Simulation summary

[DFT (LDA)] Cd4 Pb1 S4 Se1 in I4̄m2, (100)-plane biaxial strain: -3%: lattice constant c = 29.33 Å, density = 5.566 g/cm³, mean distance to the nearest neighbour = 2.525 Å, shortest distance from S to its first shell of neighbours = 2.482 Å, longest distance from S to its first shell of neighbours = 2.765 Å, strain normal to the (100) plane = 3.604 %
[DFT-PBEsol] LuTaO4 in P-4m2 (remark: doubtful): lattice constant c = 5.293 Å
[DFT-PBEsol] Ge1 O8 Si1 Sn2 in I4̄, (100)-plane biaxial strain: -0.75%: lattice constant c = 10.62 Å, density = 6.447 g/cm³, mean distance to the nearest neighbour = 1.786 Å, shortest distance from Sn to its first shell of neighbours = 2.066 Å, longest distance from Sn to its first shell of neighbours = 2.247 Å, strain normal to the (100) plane = 0.696 %
[DFT-PBEsol] NaCu3O2 in R-3m (remark: doubtful): lattice constant c = 8.279 Å, mean distance from the Na site to its 2 nearest neighbours = 2.200 Å
[DFT-r2SCAN] Zr2Fe in I4/mcm, +1.5% uniaxial strain along [100]: lattice constant c = 5.740 Å, density = 7.087 g/cm³, mean distance to the nearest neighbour = 2.681 Å, shortest distance from Zr to its first shell of neighbours = 2.681 Å, longest distance from Zr to its first shell of neighbours = 2.721 Å, mean transverse strain = -0.615 %; vs experimental value: unstrained Zr2Fe (Al2Cu type, I4/mcm): a = 6.385, c = 5.596 Å
[DFT-PBEsol] niobium phosphide in I4₁md, (100)-plane biaxial strain: -0.8%: lattice constant c = 11.20 Å, density = 6.678 g/cm³, mean distance to the nearest neighbour = 2.510 Å, shortest distance from Nb to its first shell of neighbours = 2.506 Å, longest distance from Nb to its first shell of neighbours = 2.519 Å, strain normal to the (100) plane = 0.692 %; vs experimental value: unstrained NbP (tetragonal, I41md): density = 6.5 g/cm³ (298 K); unstrained NbP (β, I41md): a = 3.34, c = 11.408 Å
[DFT-r2SCAN] Al10 Ta1 W1 in P312, [112̄0] axis strained uniaxially by +2.4%: lattice constant c = 8.866 Å, density = 5.598 g/cm³, mean distance to the nearest neighbour = 2.746 Å, shortest distance from Al to its first shell of neighbours = 2.732 Å, longest distance from Al to its first shell of neighbours = 2.913 Å, mean transverse strain = -0.484 %
[DFT-PBE] C1 Cr2 Mo2 N3 in P3m1, (101̄0)-plane biaxial strain: +0.5% (remark: doubtful): lattice constant c = 10.89 Å, density = 7.814 g/cm³, mean distance to the nearest neighbour = 2.087 Å, shortest distance from C to its first shell of neighbours = 2.049 Å, longest distance from C to its first shell of neighbours = 2.180 Å, strain normal to the (10-10) plane = -0.283 %
[DFT-r2SCAN] C2 Mo1 Si1 in P3m1, (101̄0)-plane biaxial strain: +1%: lattice constant c = 5.599 Å, density = 5.220 g/cm³, mean distance to the nearest neighbour = 1.937 Å, shortest distance from Si to its first shell of neighbours = 1.882 Å, longest distance from Si to its first shell of neighbours = 1.953 Å, strain normal to the (10-10) plane = -0.668 %
[DFT-PBE] Nb1 O6 Sr2 Zr1 in I4/m, (100)-plane biaxial strain: +2.4%: lattice constant c = 8.485 Å, density = 5.343 g/cm³, mean distance to the nearest neighbour = 2.183 Å, shortest distance from O to its first shell of neighbours = 2.035 Å, longest distance from O to its first shell of neighbours = 2.158 Å, strain normal to the (100) plane = -1.937 %
[r2SCAN+rVV10] 2H-MoTe2 in P63/mmc, +2% uniaxial strain along [11-20]: lattice constant c = 14.15 Å, density = 7.458 g/cm³, mean distance to the nearest neighbour = 2.718 Å, shortest distance from Mo to its first shell of neighbours = 2.718 Å, longest distance from Mo to its first shell of neighbours = 2.735 Å, mean transverse strain = -0.455 %; vs experimental value: unstrained MoTe2 (hexagonal, P63/mmc): density = 7.7 g/cm³ (298 K); unstrained MoTe2 (P63/mmc): a = 3.52, c = 13.91 Å (single crystal, 100 K, single-crystal X-ray diffraction)
[DFT-PBE] Ag1 Ge2 Y2 in P4/mbm, (100)-plane biaxial strain: -1%: lattice constant c = 4.232 Å, density = 6.619 g/cm³, mean distance to the nearest neighbour = 2.747 Å, shortest distance from Ag to its first shell of neighbours = 2.790 Å, longest distance from Ag to its first shell of neighbours = 2.847 Å, strain normal to the (100) plane = 0.938 %
[DFT-PBEsol] delafossite copper indium oxide in R3̄m, (112̄0)-plane biaxial strain: +1.6%: lattice constant c = 17.58 Å, density = 6.280 g/cm³, mean distance to the nearest neighbour = 1.931 Å, shortest distance from In to its first shell of neighbours = 2.190 Å, longest distance from In to its first shell of neighbours = 2.217 Å, strain normal to the (11-20) plane = -1.570 %; vs experimental value: unstrained CuInO2 (3-layer polytype, R-3m): a = 3.29, c = 17.39 Å (powder)
[DFT-PBE] Hf2 N5 Ti2 V1 in R3̄m, [112̄0] axis strained uniaxially by -4.5%: lattice constant c = 38.04 Å, density = 9.482 g/cm³, mean distance to the nearest neighbour = 2.134 Å, shortest distance from N to its first shell of neighbours = 2.084 Å, longest distance from N to its first shell of neighbours = 2.240 Å, mean transverse strain = 1.167 %
[DFT-r2SCAN] lead(IV) sulfide in I4/mcm, (100)-plane biaxial strain: -0.5%: lattice constant c = 7.515 Å, density = 6.335 g/cm³, mean distance to the nearest neighbour = 2.407 Å, shortest distance from S to its first shell of neighbours = 2.070 Å, longest distance from S to its first shell of neighbours = 2.070 Å, strain normal to the (100) plane = 0.581 %
[DFT-PBE] Cr1 Hf2 N3 in P3̄m1, (0001)-plane biaxial strain: +1.5% (remark: doubtful): lattice constant c = 7.339 Å, shortest distance from Hf to its first shell of neighbours = 2.235 Å
[DFT-PBEsol] aluminum nitride, (101̄0)-plane biaxial strain: -0.8%: lattice constant c = 4.944 Å, density = 3.289 g/cm³, mean distance to the nearest neighbour = 1.884 Å, shortest distance from N to its first shell of neighbours = 1.884 Å, longest distance from N to its first shell of neighbours = 1.895 Å, strain normal to the (10-10) plane = 0.523 %; vs experimental value: AlN (hexagonal, P63mc): a = 3.111, c = 4.974 Å (ceramic, after sintering at 4.95 GPa and 1700 C, X-ray diffraction); unstrained AlN (P63mc): density = 3.3 g/cm³ (ceramic, AlN > 97%)
[DFT (LDA)] MoFeGa2Ge2 in P-4m2, +0.8% uniaxial strain along [100]: lattice constant c = 5.758 Å, density = 7.946 g/cm³, mean distance to the nearest neighbour = 2.489 Å, shortest distance from Fe to its first shell of neighbours = 2.537 Å, longest distance from Fe to its first shell of neighbours = 2.815 Å, mean transverse strain = -0.299 %
[DFT-PBE] Ge2 N4 Si1 in I4̄2d, [100] axis strained uniaxially by -1.5%: lattice constant c = 6.693 Å, density = 4.990 g/cm³, mean distance to the nearest neighbour = 1.782 Å, shortest distance from Ge to its first shell of neighbours = 1.861 Å, longest distance from Ge to its first shell of neighbours = 1.863 Å, mean transverse strain = 0.522 %
[DFT-PBE] Ge2 Hf1 O8 Zr1 in I4̄, (100)-plane biaxial strain: +1%: lattice constant c = 10.75 Å, density = 6.968 g/cm³, mean distance to the nearest neighbour = 1.856 Å, shortest distance from O to its first shell of neighbours = 1.797 Å, longest distance from O to its first shell of neighbours = 1.801 Å, strain normal to the (100) plane = -0.747 %
[DFT-PBEsol] SrMg2N2 in P4mm, -0.5% uniaxial strain along [100]: lattice constant c = 5.694 Å, density = 3.378 g/cm³, mean distance to the nearest neighbour = 2.147 Å, shortest distance from N to its first shell of neighbours = 2.034 Å, longest distance from N to its first shell of neighbours = 2.224 Å, mean transverse strain = 0.072 %
[DFT-PBEsol] Co1 Ni1 O6 Sr2 in P4/mmm, (100)-plane biaxial strain: -2.4%: lattice constant c = 3.732 Å, density = 6.145 g/cm³, mean distance to the nearest neighbour = 2.011 Å, shortest distance from Ni to its first shell of neighbours = 1.866 Å, longest distance from Ni to its first shell of neighbours = 1.890 Å, strain normal to the (100) plane = 2.063 %
[DFT-r2SCAN] C2 Ti1 V1 in R3̄m, (112̄0)-plane biaxial strain: -2%: lattice constant c = 14.41 Å, density = 5.531 g/cm³, mean distance to the nearest neighbour = 2.062 Å, shortest distance from Ti to its first shell of neighbours = 2.103 Å, longest distance from Ti to its first shell of neighbours = 2.133 Å, strain normal to the (11-20) plane = 1.091 %
[DFT-PBEsol] Ag1 Cs1 O1 in I4/mmm, [100] axis strained uniaxially by -0.75%: lattice constant c = 6.155 Å, density = 5.423 g/cm³, mean distance to the nearest neighbour = 2.335 Å, shortest distance from Cs to its first shell of neighbours = 2.934 Å, longest distance from Cs to its first shell of neighbours = 3.085 Å, mean transverse strain = 0.219 %; vs experimental value: unstrained Ag1 Cs1 O1 (I4/mmm): a = 10.243, c = 6.168 Å; unstrained Ag1 Cs1 O1 (KAgO type, I-4): density = 5.26 g/cm³ (X-ray density)